Computed values

crystal & symmetry & case & theory & result & measured \\
\hline
AgYMg & P-62m, #189 & (10-10) surface, 6.5 Å thin film & r2SCAN meta-GGA & calculated Eg 0.00 eV & - \\
zinc tungstate (ZnWO4) & P2/c, #13 & W-site Ta, substituted fraction x = 1/4 & GGA-PBE & a-axis lattice constant 4.732 Å; unit cell dimension b 5.824 Å; cell length c 5.004 Å; average distance from the impurity site to the 6 nearest atoms 2.023 Å; per-atom volume change ΔV/V0 0.454 % & - \\
bcc tungsten & - & (110) surface, 17.9 Å thin film & GGA-PBE & DOS near EF (about ±0.2 eV) 0.598 states/eV per atom & - \\
gallium(II) sulfide (GaS) & R-3m, #166 & 2D slab, 1L nanosheet & r2SCAN+rVV10 & calculated Eg 2.99 eV & GaS (3-layer polytype, R-3m): band gap 2.55 eV (film, room-temperature photoluminescence) \\